Simulation summary

| formula | symmetry | system | method | remark | result | experimental value |
|---|---|---|---|---|---|---|
| Rb₂SeBr₄ | I4/mmm | - | BLYP | - | VRH shear modulus G 3.68 GPa; VRH-averaged elastic modulus E 9.38 GPa; c11 14.19 GPa; c12 3.34 GPa; c13 3.58 GPa | - |
| Mg₂Pd | I4/mmm | - | optB86b-vdW | without LO-TO splitting | highest optical phonon frequency at Γ 307 cm^-1 | - |
| SrNiCu2 | R3m | - | GGA-PBEsol | - | volume per atom 18.6 Å³/atom | - |
| VTl₂F₄ | I4/mmm | ε_biax = +2.4% in the (001) plane | HISS | - | largest atomic spin magnetic moment 2.441 μ_B; strain energy Es 6.088 meV per atom; mean in-plane stress (negative in compression) 2.208 GPa | - |
| Zr₃Sn | Pmmn | - | r²SCAN | - | volume per atom 22.4 Å³/atom | Zr3Sn (Pm-3n): volume = 22.31 Å³/atom (diffraction) |
| double perovskite LiBa₂O₆I | - | - | HSE | - | mass per unit volume 6.094 g/cm^3; mean nearest-neighbour distance 2.116 angstrom; unit cell dimension a 8.193 angstrom; average Li-site bond length (6 nearest neighbors) 2.220 angstrom | - |
| RhPd₅ | P4/mmm | ε_biax = -3% in the (100) plane | HSE | - | density of electronic states g(E) within roughly 0.2 eV on either side of the Fermi level 1.009 states/eV per atom; strain energy Es 19.75 meV per atom; mean in-plane stress (negative in compression) -6.228 GPa | - |
| CaClI | C2/m | at p = 1.5 GPa | r²SCAN+D3(BJ) | - | theoretical lowest direct bandgap 4.484 eV | - |
| Ca₂Pd₃In | R3̄m | - | HSE | - | volume per atom 20.6 Å³/atom | - |
| BaO₄Br₂ | Ccce | - | r²SCAN+D3(BJ)-ATM | - | static relative permittivity 6.3 | - |
| Cu₂CoHfSe₄ | I4̄2m | - | sX-LDA | - | total magnetic moment per atom 0.00 Bohr magnetons per atom | - |
| ScTi2PtN | I4/mcm | - | GGA-PBEsol | - | B0 190 GPa | - |